{"compound": "TlBa2InI6", "space_group": "R3, rhombohedral", "method": "r2SCAN+rVV10", "volume [Å³/atom]": 49.9}
{"compound": "Pd4CuAg4", "space_group": "I4/mmm, tetragonal", "method": "DFT-r2SCAN", "interband ε2 (3 eV)": 9.8, "interband ε2 (5 eV)": 4.6}
{"compound": "TaMoS4", "space_group": "Cmm2, orthorhombic", "method": "r2SCAN+rVV10", "volume [Å³/atom]": 19.0}
{"compound": "CrAs", "space_group": "P63/mmc", "method": "DFT-r2SCAN", "shear modulus [GPa]": 67.6, "Young's modulus [GPa]": 166, "Poisson ratio": 0.23, "density [g/cm³]": 6.31, "hydrostatic bulk modulus [GPa]": 103, "universal anisotropy index": 0.57, "observed": "CrAs (B31 (MnP type), Pnma): density 6.81 g/cm³"}
{"compound": "SrRuRhP2", "space_group": "I-4m2", "method": "DFT-r2SCAN", "field gradient Vzz (Sr) [×10²¹ V/m²]": -3.18, "field gradient's asymmetry (Sr)": 0.00, "quadrupole coupling size (Sr) [MHz]": 23.5, "highest NQR line (Sr) [MHz]": 3.91, "field gradient Vzz (Ru) [×10²¹ V/m²]": 1.19, "field gradient's asymmetry (Ru)": 0.00}
{"compound": "ordered SiSe1.5S0.5", "space_group": "Cm, monoclinic", "method": "r2SCAN+rVV10", "mean Bader charge (Si) [e]": 2.37, "mean Bader charge (Se) [e]": -1.13, "mean Bader charge (S) [e]": -1.35}
{"compound": "Y2V4Fe3C3", "space_group": "C2/c", "method": "DFT-r2SCAN", "plasma frequency [eV]": 1.96, "rms Fermi velocity [×10⁵ m/s]": 1.82, "resistivity times mean free path [×10⁻¹⁶ Ω m²]": 26.5, "lowest plasma frequency [eV]": 1.55, "highest plasma frequency [eV]": 2.28, "resistivity times mean free path along best axis [×10⁻¹⁶ Ω m²]": 21.0}
{"compound": "PuCm6O12", "space_group": "R-3, rhombohedral", "method": "r2SCAN+U", "site moments (Pu) [μB]": 2.94, "site moments (Cm) [μB]": 6.24}
{"compound": "La4GaAl3", "space_group": "Pmm2", "method": "DFT-r2SCAN", "mean Bader basin volume (La) [Å³]": 28.0, "mean Bader basin volume (Ga) [Å³]": 33.0, "mean Bader basin volume (Al) [Å³]": 30.0}
{"compound": "ordered Hf0.5Ti0.5O2", "space_group": "Cmmm, orthorhombic", "method": "DFT-r2SCAN", "mean Bader basin volume (Hf) [Å³]": 9.8, "mean Bader basin volume (Ti) [Å³]": 7.0, "mean Bader basin volume (O) [Å³]": 13.0}
{"compound": "Zr4GaGe", "space_group": "I422, tetragonal", "method": "DFT-r2SCAN", "elastic constant (C11) [GPa]": 196, "elastic constant (C12) [GPa]": 69.3, "elastic constant (C13) [GPa]": 81.0, "elastic constant (C33) [GPa]": 219, "elastic constant (C44) [GPa]": 98.0, "elastic constant (C66) [GPa]": 72.1}
{"compound": "KI2", "space_group": "C2/m, monoclinic", "method": "r2SCAN+rVV10", "shear modulus [GPa]": 4.9, "Young's modulus [GPa]": 12.7, "Poisson ratio": 0.30, "density [g/cm³]": 3.54, "hydrostatic bulk modulus [GPa]": 10.6, "universal anisotropy index": 3.9}
{"compound": "RbIn2PuI6", "space_group": "R3, rhombohedral", "method": "r2SCAN+U", "electrons per atom (filled shells, Rb 4p)": 6.0, "band centre from the valence band top (filled shells, Rb 4p) [eV]": -10.98, "electrons per atom (filled shells, In 5s)": 1.9, "band centre from the valence band top (filled shells, In 5s) [eV]": -2.87, "electrons per atom (filled shells, In 5p)": 0.9, "electrons per atom (filled shells, Pu 6d)": 2.0}
{"compound": "Sc3ZrBi2", "space_group": "P-4m2, tetragonal", "method": "DFT-r2SCAN", "resistivity times mean free path along worst axis [×10⁻¹⁶ Ω m²]": 126}
{"compound": "Ba8IrAg2Au", "space_group": "P2/m, monoclinic", "method": "DFT-r2SCAN", "elastic constant (C44) [GPa]": 8.9, "elastic constant (C55) [GPa]": 10.3, "elastic constant (C66) [GPa]": 7.5, "elastic constant (C15) [GPa]": -0.1, "elastic constant (C25) [GPa]": 1.6, "elastic constant (C35) [GPa]": -0.4}
{"compound": "PbCdSnCl6", "space_group": "P42nm", "method": "r2SCAN+rVV10", "band centre from the valence band top (filled shells, Sn 5s) [eV]": -4.36, "electrons per atom (filled shells, Sn 5p)": 1.3, "electrons per atom (filled shells, Cl 3p)": 5.5, "band centre from the valence band top (filled shells, Cl 3p) [eV]": -2.47}
{"compound": "LiMnInCl4", "space_group": "P2_1/m, monoclinic", "method": "r2SCAN+U+rVV10 shifted to the HSE06 gap", "refractive index at long wavelengths": 1.92, "electronic permittivity": 3.70, "refractive index at 589 nm": 1.98, "birefringence at long wavelengths": 0.062, "birefringence at 589 nm": 0.071, "Abbe number": 22}
{"compound": "Pd2Cu2Zn7", "space_group": "Imm2, orthorhombic", "method": "DFT-r2SCAN", "width of hyperbolic range [eV]": 0.00, "mean interband ε2 from 800 to 2500 nm": 35}
{"compound": "Rb3Sr2PaTe6", "space_group": "C2/m", "method": "r2SCAN+rVV10", "mean Bader basin volume (Rb) [Å³]": 30.4, "mean Bader basin volume (Sr) [Å³]": 20.8, "mean Bader basin volume (Pa) [Å³]": 22.4, "mean Bader basin volume (Te) [Å³]": 53.9}
{"compound": "La2RhIr3Ga4", "space_group": "P-4m2", "method": "DFT-r2SCAN", "bulk modulus [GPa]": 140}
{"compound": "MgNbCoIr", "space_group": "F-43m, cubic", "method": "DFT-r2SCAN", "absorption of a small sphere in water (400 to 700 nm) [μm²/μm³]": 7.5, "absorption of a small sphere in water (700 to 1350 nm) [μm²/μm³]": 3.9}
{"compound": "Sc6Co2Au", "space_group": "Immm, orthorhombic", "method": "DFT-r2SCAN", "net magnetic moment [μB/atom]": 0.00}
{"compound": "Ti3Fe8Sn", "space_group": "R3m, rhombohedral", "method": "DFT-r2SCAN", "remark": "metallic, and in good metals electrons carry most of the heat", "bulk over shear modulus": 1.62, "longitudinal sound speed [km/s]": 5.91, "transverse sound speed [km/s]": 3.44, "mean sound speed [km/s]": 3.82, "Debye temperature [K]": 476, "minimum lattice thermal conductivity [W/(m K)]": 1.2}
{"compound": "SnV2O6", "space_group": "P-31m, trigonal", "method": "DFT-r2SCAN", "net magnetic moment [μB/atom]": 0.22}
{"compound": "SrAgSb", "space_group": "P-62m, hexagonal", "method": "r2SCAN+rVV10", "volume [Å³/atom]": 26.9, "observed": "SrAgSb (P63/mmc): volume 27.93 Å³/atom (diffraction)"}
{"compound": "Mn5(HPO4)2(PO4)2·4H2O", "space_group": "C2/c, monoclinic", "method": "r2SCAN+U", "volume [Å³/atom]": 9.7, "observed": "volume 9.71 Å³/atom (298 K, diffraction)"}
{"compound": "NiCrF6", "space_group": "R-3, rhombohedral", "method": "r2SCAN+U", "elastic constant (C15) [GPa]": -7.9}
{"compound": "TeSeO4", "space_group": "Cc, monoclinic", "method": "DFT-r2SCAN", "hole mass (normal to the bc plane) [m_e]": 1.2, "hole mass (along c) [m_e]": 1.9, "hole mass (along b) [m_e]": 10}
{"compound": "Rb2LiAlCl6", "space_group": "Fm-3m, cubic", "method": "r2SCAN+rVV10", "distance to the next valence band [eV]": 0.00}
{"compound": "BaPb4Te5", "space_group": "Immm", "method": "r2SCAN+rVV10", "band centre from the valence band top (filled shells, Te 5s) [eV]": -10.23, "electrons per atom (filled shells, Te 5p)": 4.6, "band centre from the valence band top (filled shells, Te 5p) [eV]": -1.59}
{"compound": "Hf3Zr2Fe2", "space_group": "C2/m, monoclinic", "method": "DFT-r2SCAN", "elastic constant (C44) [GPa]": 44.0, "elastic constant (C55) [GPa]": 35.5, "elastic constant (C66) [GPa]": 54.2, "elastic constant (C15) [GPa]": -15.2, "elastic constant (C25) [GPa]": 1.1, "elastic constant (C35) [GPa]": 3.7}
{"compound": "ordered NpBr0.5Cl2.5", "space_group": "Pm, monoclinic", "method": "r2SCAN+U", "formation energy [eV/atom]": -2.38}